Computed values

With GGA-PBEsol, we obtain for cuprite Cu₂O (biaxially strained by +1.5% in the (001) plane, cell otherwise fixed) a theoretical band gap of 0.5 eV. In experiments on unstrained Cu2O (cuprite, Pn-3m), the band gap is 2.0 eV.

Calculations on SnGeTe₂ (R-3m, #166) with GGA-PBEsol (remark: doubtful: the gap is so narrow that the bands may be crossed or inverted) yield a theoretical band gap of 0.1 eV.

Calculations on GaAl₃N₄ (Pm, #6) with GW (G0W0 from PBEsol) yield a theoretical band gap of 4.8 eV. In experiments on Al0.75Ga0.25N (alloy, wurtzite, P63mc), the band gap is 5.25 eV (film, 300 K, deep-UV photoluminescence).

With PBEsol0, we obtain for HfTiGe₂O₈ (Cm, #8) a theoretical band gap of 5.2 eV.